Computed values

## Sc2MnNi (P4/mmm)
HSE06 results
theoretical energy gap: 0.0 eV

## rhombohedral BN, [1-100], [11-20] shear strain component = +3%
DD-RSH-CAM results
theoretical energy gap: 6.5 eV
experiment: unstrained BN (3-layer polytype, R3m): optical gap 5.95 eV (8 K, micro-photoluminescence)